Simulation summary

## scheelite-type rubidium pertechnetate
HSE06 hybrid DFT results
volume: 20 Å³/atom
experiment: volume 18.70 Å³/atom (diffraction)

## bismuth orthoniobate in Pbcn, orthorhombic
r²SCAN+rVV10 results
net magnetic moment: 0.0 μB/atom

## Ba3Ti3O8 in Cmcm, orthorhombic, neutral oxygen vacancy defect (VO)
r2SCAN meta-GGA results
change of the net moment by a vacancy: 0.02 μB

## Ba5Sb4 in Cmce, orthorhombic
r²SCAN+rVV10 results
bulk modulus: 31 GPa

## Li3TlCl6 in C2/m, monoclinic
r2SCAN meta-GGA results
density: 3.35 g/cm³
energy above competing phases: 8 meV/atom
cohesive energy: 3.05 eV/atom

## Ag2HgGeTe3S in P1, triclinic
r²SCAN+rVV10 results
formation energy: -0.1 eV/atom

## RuTe2 in Pa-3
r2SCAN meta-GGA results
net magnetic moment: 0.0 μB/atom

## Mg2Pd5Bi in Pbam, orthorhombic
r2SCAN meta-GGA results
bulk modulus: 124 GPa

## (001)-oriented LiRh3Zn4 surface in I4/mmm, tetragonal
r2SCAN meta-GGA results
surface energy: 1.5 J/m2

## Ag2HgSiTe4 in I-42m, tetragonal, palladium substituting for silver (PdAg)
the study of a defect (r²SCAN+rVV10, against HSE06's band edges) results
defect's formation energy in mid-gap, under the growth that favours it: 1.25 eV

## rocksalt magnesium selenide
r²SCAN+U, scaled to measurement results
energy of Mn²⁺'s emission from r2SCAN+U: 1.87 eV

## LuSnO in P4/nmm, tetragonal
r2SCAN meta-GGA results
bulk modulus: 84 GPa

## yttrium oxide hydroxide in P21/m, monoclinic
r2SCAN meta-GGA results
bulk modulus: 116 GPa

## Sr17Cu18AuP18 in C2, (111) surface
r2SCAN meta-GGA results
surface energy: 0.9 J/m2

## Nb3Si in I-4, interstitial C
r2SCAN meta-GGA results
binding energy of one added C atom: 0.29 eV
volume that one added C atom takes up: 6.3 Å³
change of the cell's net moment with one C atom added: 0.00 μB

## PdGe2Si21O48 in C2, monoclinic
r2SCAN meta-GGA results
volume: 13 Å³/atom